First-principles data

- Ca3GdCoO6 in R-3c: PBE+U a 9.312 angstrom, unit-cell edge length c 11.09 angstrom
- lanthanum yttrium oxide in P3m1, #156, +1% biaxial strain in the (0001) plane: DFT (PBEsol) a 3.817 angstrom, unit-cell edge length c 5.841 angstrom, volumetric mass density 6.214 g/cm^3, mean NN distance 2.310 angstrom, shortest bond length from La to its first coordination sphere 2.338 angstrom, distance from La to its farthest first-shell neighbor 2.588 angstrom
- ScFe$_{4}$Si$_{2}$ in P4$_{2}$/mnm, #136: DFT (PBE) a 6.868 angstrom, unit-cell edge length c 3.761 angstrom [expt.: a = 6.947, c = 3.796 Å (ZrFe4Si2 type, X-ray diffraction)]
- lithium iodide in Fm-3m, #225: DFT (PBEsol) a 5.902 angstrom, volumetric mass density 4.323 g/cm^3, mean NN distance 2.951 angstrom, shortest bond length from Li to its first coordination sphere 2.951 angstrom, distance from Li to its farthest first-shell neighbor 2.951 angstrom [expt.: a = 6.01 Å (rock salt), density 4.1 g/cm³]
- Ba$_{3}$Al$_{2}$TiO$_{8}$ in Cm, #8, -1% biaxial strain in the (001) plane: DFT (PBEsol) a 14.13 angstrom, lattice parameter b 3.787 angstrom, unit-cell edge length c 7.943 angstrom, volumetric mass density 5.248 g/cm^3, mean NN distance 1.974 angstrom, shortest bond length from O to its first coordination sphere 1.760 angstrom
- paraelectric LiNbO3 in R-3c, at 1.5 GPa: DFT (PBEsol) a 5.167 angstrom, unit-cell edge length c 13.61 angstrom, volumetric mass density 4.682 g/cm^3, mean NN distance 1.957 angstrom, shortest bond length from O to its first coordination sphere 1.952 angstrom, distance from O to its farthest first-shell neighbor 1.977 angstrom [expt.: LiNbO3 (R-3c) at ambient pressure: a = 5.138, c = 13.499 Å (diffraction); LiNbO3 (R3c) at ambient pressure: density 4.647 g/cm³]
- NaYbS2 in R-3m, +1% uniaxial strain along [0001]: r2SCAN meta-GGA a 3.886 angstrom, unit-cell edge length c 19.96 angstrom, volumetric mass density 4.964 g/cm^3, mean NN distance 2.745 angstrom, shortest bond length from Na to its first coordination sphere 2.899 angstrom, distance from Na to its farthest first-shell neighbor 2.899 angstrom [expt.: unstrained NaYbS2 (R-3m): a = 3.901, c = 19.736 Å (diffraction)]
- ordered Hf$_{0.75}$Zr$_{0.25}$O$_{2}$ in Amm2, #38, -0.8% biaxial strain in the (100) plane: r2SCAN meta-GGA a 3.596 angstrom, lattice parameter b 7.082 angstrom, unit-cell edge length c 10.29 angstrom, volumetric mass density 9.565 g/cm^3, mean NN distance 2.055 angstrom, shortest bond length from Hf to its first coordination sphere 2.047 angstrom
- AlB5N4P2 in P3m1: r2SCAN+rVV10 a 2.865 angstrom, unit-cell edge length c 20.46 angstrom, volumetric mass density 2.273 g/cm^3, mean NN distance 1.673 angstrom
- Sc8AlInN10 in R-3m, at 9 GPa: DFT (PBE) a 3.148 angstrom, unit-cell edge length c 76.42 angstrom, volumetric mass density 4.872 g/cm^3, mean NN distance 2.209 angstrom, shortest bond length from Sc to its first coordination sphere 2.200 angstrom, distance from Sc to its farthest first-shell neighbor 2.231 angstrom
- ordered Hf$_{0.25}$Zr$_{0.25}$Ti$_{0.5}$O$_{2}$ in Cm, #8, -1% uniaxial strain along [010]: r2SCAN meta-GGA a 12.76 angstrom, lattice parameter b 3.831 angstrom, unit-cell edge length c 6.789 angstrom, volumetric mass density 5.170 g/cm^3, mean NN distance 1.903 angstrom, shortest bond length from Ti to its first coordination sphere 1.749 angstrom
- MnPt$_{6}$Ni$_{5}$ in P4/mmm, #123, +2% biaxial strain in the (001) plane: DFT (PBE) a 2.793 angstrom, unit-cell edge length c 21.25 angstrom, volumetric mass density 15.22 g/cm^3, mean NN distance 2.645 angstrom, shortest bond length from Mn to its first coordination sphere 2.713 angstrom, distance from Mn to its farthest first-shell neighbor 2.793 angstrom
- ordered ZnS$_{0.5}$Te$_{0.5}$ in P3m1, #156: DFT (PBE) a 4.111 angstrom, unit-cell edge length c 13.43 angstrom, volumetric mass density 4.906 g/cm^3, mean NN distance 2.457 angstrom, shortest bond length from Zn to its first coordination sphere 2.346 angstrom, distance from Zn to its farthest first-shell neighbor 2.660 angstrom
- arsenic pentafluoride in I4/m, #87: PBE+D3(BJ) (remark: doubtful) a 6.533 angstrom
- Li2VSe2 in P-4m2, P-4m2 order with 67% unlike pairs: DFT (PBEsol) a 4.162 angstrom, unit-cell edge length c 5.922 angstrom, volumetric mass density 3.605 g/cm^3, mean NN distance 2.525 angstrom
- TiSi$_{2}$O$_{6}$ in C222, #21: DFT (PBEsol) a 5.154 angstrom, lattice parameter b 9.428 angstrom, unit-cell edge length c 5.822 angstrom, volumetric mass density 2.349 g/cm^3, mean NN distance 1.642 angstrom, shortest bond length from Si to its first coordination sphere 1.618 angstrom